## At₂Cr in C2/m
r²SCAN+rVV10 results
m*e (∥ layers): 0.89 m_0
n-type DOS effective mass: 2.2 m_0
conduction-band effective DOS at 300 K: 8.2e+19 cm⁻³
energy of the next same-spin conduction band above the lowest conduction band: 2.06 eV
hole effective mass mh*: 2.2 m_0
in-plane effective mass of holes: 2.4 m_0

## As₂GdO₂YZn₂ in P4mm
DFT-r2SCAN results
zinc 3d occupation number per atom: 10
normalized first moment of the occupied Zn 3d projected density of states about the VBM: -7.52 eV
arsenic 4s occupation number per atom: 1.7
normalized first moment of the occupied As 4s projected density of states about the VBM: -10.86 eV
arsenic 4p occupation number per atom: 4.5
normalized first moment of the occupied As 4p projected density of states about the VBM: -2.72 eV

## Ca₂Cu in C2/m
DFT-r2SCAN results
mean atomic volume: 29.9 A^3/atom

## BeO in P42/mnm
DFT-r2SCAN results
bulk modulus B: 213 GPa
lab value: BeO (wurtzite (B4), P63mc): bulk modulus 249 GPa (300 K, ultrasonic)

## Bi₄In₅Sn in P4/mmm
r²SCAN+rVV10 results
nearest-neighbour spacing d(Bi–Bi): 3.33 Å
nearest-neighbour spacing d(In–In): 3.33 Å
nearest-neighbour spacing d(Sn–Sn): 3.33 Å

## Y6In2ON in Fm-3m
DFT-r2SCAN results
ε1 at 633 nm: -3.3
dielectric loss factor ε″ at 633 nm wavelength: 28

## C₂K₂O₆Tl in C2/m
DFT-r2SCAN results
unscreened free-carrier plasma energy ħω_p: 2.20 eV
lowest principal unscreened plasma frequency: 0.24 eV
first (lowest) plasmon energy: 2.04 eV
interband threshold energy Eib: 2.36 eV
optical transparency window width ΔE above the plasmon: 0.32 eV
solar energy absorption of an opaque layer: 75 %

## BiSb in R3m
r²SCAN+rVV10 results
Drude plasma frequency: 0.40 eV
Fermi velocity vF (rms): 3.56 ×10⁵ m/s
minimum plasma energy ħω_p: 0.37 eV
highest plasma frequency ωp in any direction: 0.46 eV
ρλ product along the best axis: 884 ×10⁻¹⁶ Ω m²

## Bi₂Cl₈K in Cmmm
r²SCAN+rVV10 results
ε2^inter(3 eV): 0.07
ε2^inter(5 eV): 7.9

## Rb4CePa3S12 in Im-3m
r²SCAN+rVV10 results
Drude plasma frequency: 1.71 eV
Fermi velocity vF (rms): 3.06 ×10⁵ m/s
product of resistivity and mean free path: 52.1 ×10⁻¹⁶ Ω m²

## Co4GaGe3 in R3
DFT-r2SCAN results
electronic density of states at the Fermi level N(EF): 0.19 per eV per atom

## InSr in Cmcm
DFT-r2SCAN results
remark: metallic, and in good metals electrons carry most of the heat
B/G: 1.50
longitudinal wave speed cL: 3.38 km/s
transverse speed of sound: 2.01 km/s
average elastic wave velocity vm: 2.22 km/s
Debye temperature (ΘD): 202 K
glass limit of κ_lat: 0.38 W/m·K

## As₄BaCu₂ in Fddd
DFT-r2SCAN results
average atomic basin volume of barium from Bader analysis: 27.7 Å3
average atomic basin volume of copper from Bader analysis: 15.5 Å3
average atomic basin volume of arsenic from Bader analysis: 24.3 Å3

## Bi₂Cs₃In in Ibam
r²SCAN+rVV10 results
calculated smallest direct gap: 0.49 eV
calculated SOC-corrected band gap: 0.21 eV

## Ag₂Al in Cm
DFT-r2SCAN results
bulk modulus B: 107 GPa

## C9H9Cl2N3O3S in P-1
r²SCAN+rVV10 results
energy separation between the two highest valence bands: 0.02 eV

## C₂₆H₂₂Ag₂F₁₄O₄S₂ in P1̄
r²SCAN+rVV10 results
energy above the hull (EAH): 276 meV per atom
cohesive energy: 4.72 eV/atom
ρ: 2.12 g cm⁻³

## FHMgO in Pnma
DFT-r2SCAN results
n-type DOS effective mass: 0.49 m_0
conduction-band effective DOS at 300 K: 8.6e+18 cm⁻³
energy separation to the next conduction band: 1.52 eV
hole effective mass mh*: 2.2 m_0
valence band DOS mass: 5.7 m_0
valence band effective density of states Nv at 300 K: 3.4e+20 cm⁻³

## LaRuGe2 in Pnma
DFT-r2SCAN results
mean atomic volume: 20.6 A^3/atom

## Cl₆CoMg₂ in P3̄1m
r²SCAN+U+rVV10 shifted to the HSE06 gap results
ordinary-ray index of refraction at a wavelength of 589 nm: 1.79
refractive index along the c axis at 589 nm: 1.75

## CsO₇P₂Y in P2₁/c
DFT-r2SCAN results
energy separation between the two highest valence bands: 0.00 eV

## CaLa₂Te₃ in Immm
r²SCAN+rVV10 results
λ at the reflectance dip: 530 nm
reflectance at the dip: 11 %

## CaCu₂Mg₃ in P6/mmm
DFT-r2SCAN results
EFG Vzz (Cu): 1.65 ×10²¹ V/m²
EFG asymmetry parameter η at the Cu site: 0.10
absolute value of the nuclear quadrupole coupling constant of copper: 8.79 MHz
highest Cu NQR frequency: 4.40 MHz

## C₁₂H₂₄N₂O₆S₂V in P1
r²SCAN+rVV10 shifted to the HSE06 gap results
E_onset (direct absorption, α = 1/μm): 4.97 eV
calculated onset–gap separation (E_onset − E_gap): 0.82 eV
E_onset (direct absorption, α = 10/μm): 5.82 eV
direct absorption coefficient at 589 nm: 0.00 per μm
ideal solar cell efficiency for a 0.5 μm thick absorber with direct absorption only: 0.0 %

## V2O4F in Cc
r²SCAN+U shifted to the HSE06 gap results
E_onset (direct absorption, α = 1/μm): 2.89 eV
calculated onset–gap separation (E_onset − E_gap): 0.11 eV
E_onset (direct absorption, α = 10/μm): 4.32 eV
direct absorption coefficient at 589 nm: 0.00 per μm
ideal solar cell efficiency for a 0.5 μm thick absorber with direct absorption only: 5.7 %

## Cl₄F₂NpRb₂ in C2/m
r²SCAN+rVV10 results
mean atomic volume: 26.1 A^3/atom

## La₃LiS₇Si in P6₃
DFT-r2SCAN results
average Li Bader charge: 0.89 e
average La Bader charge: 1.96 e
average Si Bader charge: 2.72 e
average S Bader charge: -1.35 e

## C₁₈H₁₈Eu₂N₂O₂₂ in P1̄, 151Eu Mössbauer spectrum
r²SCAN+rVV10 results
chemical isomer shift of europium with respect to EuF₃: 0.9 mm/s

## Sr4BiSbO in Cmcm
r²SCAN+rVV10 results
mean atomic volume: 30.7 A^3/atom

## Rb2TiTeSeS in C2/m
r²SCAN+rVV10 results
EFG Vzz (Ti): 4.60 ×10²¹ V/m²
EFG asymmetry parameter η at the Ti site: 0.67
absolute value of the nuclear quadrupole coupling constant of titanium: 27.5 MHz
highest Ti NQR frequency: 5.61 MHz
EFG Vzz (Te): -6.13 ×10²¹ V/m²
EFG asymmetry parameter η at the Te site: 0.78

## Br₇P in Pnma
r²SCAN+rVV10 results
electron effective mass: 1.40 m_0

## Bi₂Mg₅Pt₂ in Cmce
DFT-r2SCAN results
PDOS(EF) of platinum 5d orbitals per eV per atom of Pt: 0.13
PDOS(EF) of bismuth 6s orbitals per eV per atom of Bi: 0.013
PDOS(EF) of bismuth 6p orbitals per eV per atom of Bi: 0.54